We ran DFT (LDA) on potassium hexachlorostannate(IV) (space group Fm-3m) (+2.4% uniaxial strain along [110]) and found that its electron band mass is 0.37 m_0.
We ran r²SCAN+D4 on GaBNSb (space group P-6m2) and found that its theoretical band gap is 0.00 eV.
When SiGe (space group R3m) (+0.5% biaxial strain in the (0001) plane) is calculated with PET-MAD-S 1.6 (machine-learned potential), the strain energy is 0.557 meV per atom and the average of the two in-plane principal stresses (tension taken as positive) is 0.849 GPa.
When Zn3Mg5SSe7 (space group R3m) is calculated with vdW-DF-cx, the average volume per atom is 25.3 Å3/atom.
We ran GFN1-xTB (tight binding) on wurtzite indium(III) phosphide and found that its G_VRH is 25.53 GPa, its Young's modulus E in the Hill approximation is 68.04 GPa, its C11 is 103.5 GPa, its C12 is 52.02 GPa, its C13 is 43.26 GPa and its C33 is 126.8 GPa. In the lab, InP (F-43m) shows a shear modulus of 34 GPa and a Young's modulus of 95 GPa (polycrystal).
When B4 magnesium selenide (+5.4% shear strain between [0001] and [11-20]) is calculated with HSEsol, the theoretical smallest direct gap is 3.424 eV. In the lab, unstrained MgSe (zincblende, F-43m) shows a band gap of 4.0 eV.
When silver gold nitride (AgAu2N) (space group P4/mmm) (-1% biaxial strain in the (001) plane) is calculated with DFT-PBEsol, the average volume per atom is 18.7 Å3/atom.
We ran DFT (LDA) on magnesium zinc selenide (MgZnSe2) (space group P3m1) and found that its E_f is -0.90 eV per atom.
When GeSi3O8 (space group C2) is calculated with DFT-PBEsol, the theoretical band gap is 4.60 eV.
When orthorhombic cesium lead tribromide is calculated with PET-OMAD-S (machine-learned potential), the average volume per atom is 36.6 Å3/atom. In the lab, it shows a volume of 39.83 Å³/atom (diffraction).
When dolomite MgCaC2O6 (space group R-3) is calculated with WC, the theoretical band gap is 5.08 eV.
We ran DFT-PBEsol on TlInSSe (space group R3m) and found that its density is 7.207 g cm⁻³, its average nearest-neighbor distance is 2.807 Å, its unit cell dimension a is 3.929 Å, its c-axis length is 22.25 Å and its average In-site bond length (6 nearest neighbors) is 2.709 Å.